GGA-PBEsol gives tetragonal perovskite lead titanium oxide a shear modulus (VRH average) of 45.68 GPa, a Hill-averaged Young's modulus of 115.2 GPa, a C11 of 247.8 GPa, a C12 of 104.2 GPa and a C13 of 75.70 GPa. In the lab, it shows a Young's modulus of 81 GPa (298 K), a C11 of 237 GPa (tetragonal), a C12 of 101 GPa (Brillouin scattering) and a C13 of 70 GPa (tetragonal). PW91 gives TaSiC2 (P63mc, #186) a DOS near E_F (about ±0.2 eV) of 0.343 states/eV per atom. MACE-MPA-0 (machine-learned potential) predicts that Mn2Si5 (P4/mmm) has a ΔE_f of -0.22 eV atom⁻¹. LDA predicts that Sn2HfSiO8 (Cmm2, #35) has an electron effective mass of 0.32 m_0.